We ran BEEF-vdW, with its ensemble's spread on HoRh (Pm-3m, No. 221) and found that its energy of formation is -0.9 eV per atom. Measurements on HoRh (Pm-3m) find a formation enthalpy of -174 kJ/mol (298 K, high temperature calorimetry).
We ran PBE0 on rock salt europium monoxide and found that its volume is 17 Å³ per atom. Measurements on EuO (Fm-3m) find a volume of 17.01 Å³/atom (diffraction).
We ran PET-OMATPES (a learned potential that was trained on r2SCAN), at its own relaxed structure and not DFT's on C14 Laves phase HfMn2 and found that its energy of formation is -0.2 eV per atom. When it is measured, the formation enthalpy is -61 kJ/mol (give or take 0.021, by direct synthesis calorimetry).
We ran r2SCAN+rVV10, corrected for spin-orbit coupling on NbFeSb (F-43m) and found that its energy of formation is -0.3 eV per atom.
When rock salt ytterbium monoselenide is calculated with r2SCAN0, the calculated band gap is 2.0 eV. As measured, it has a band gap of 1.35 eV (lower end of a quoted experimental range).
When lanthanum tetraboride (LaB4) (P4/mbm, No. 127) is calculated with B3LYP, the energy of formation is -0.6 eV per atom.
When wurtzite-stannite copper zinc silicon sulfide is calculated with MS2, the lattice constant a is 7.295 Å, the lattice constant b is 6.404 Å and the lattice constant c is 6.115 Å. As measured, it has a = 7.437, b = 6.4, c = 6.139 Å (296 K, diffraction, on the paper's own axes).
We ran PBE0 on orthorhombic gadolinium orthoferrite (remark: the highest of several in any direction) and found that its LO phonon at Γ is 644 cm⁻¹.
When rhombohedral boron carbide (R-3m, No. 166) is calculated with vdW-DF2, the bulk modulus is 214 GPa. Measurements on B4C (R-3m) find a bulk modulus of 254 GPa (rhombohedral, 298 K).
When lanthanum copper oxytelluride (LaCuOTe) (P4/nmm, No. 129) (at the r2SCAN geometry) is calculated with DD-r2SCANH with spin-orbit coupling, the calculated band gap is 2.1 eV. Measurements on it find a band gap of 2.29 eV (powder, 293 K, diffuse reflectance).
When spinel cadmium ferrite (Fd-3m, No. 227) is calculated with r2SCAN+rVV10, the volume is 12 Å³ per atom.
We ran vdW-DF3-opt2 on KV2O4(IO3)3 (Ima2) and found that its lattice constant a is 13.824 Å, its lattice constant b is 10.170 Å and its lattice constant c is 7.875 Å. In experiments on it, a = 14.136, b = 10.201, c = 8.064 Å (293 K, diffraction, on the paper's own axes).
We ran DD-r2SCANH with spin-orbit coupling on Ruddlesden-Popper strontium orthotitanate (at the r2SCAN geometry) and found that its calculated least direct gap is 4.47 eV.
When BiSbTeSe2 (R3m, No. 160) is calculated with r2SCAN+rVV10, the cohesive energy is 2.97 eV per atom.
When B20 iron germanide is calculated with HSE06 (remark: in its own antiferromagnetic order), the net moment is 0.0 μB per atom. In the lab, it shows a saturation moment per atom of 0.5 μB (B20, bulk, field-saturated helimagnet).
We ran BEEF-vdW on FLiBe (Li2BeF4) (R-3, No. 148) and found that its energy of formation is -3.2 eV per atom. Measurements on Li2BeF4 (R-3) find a formation enthalpy of -2274 kJ/mol (298 K).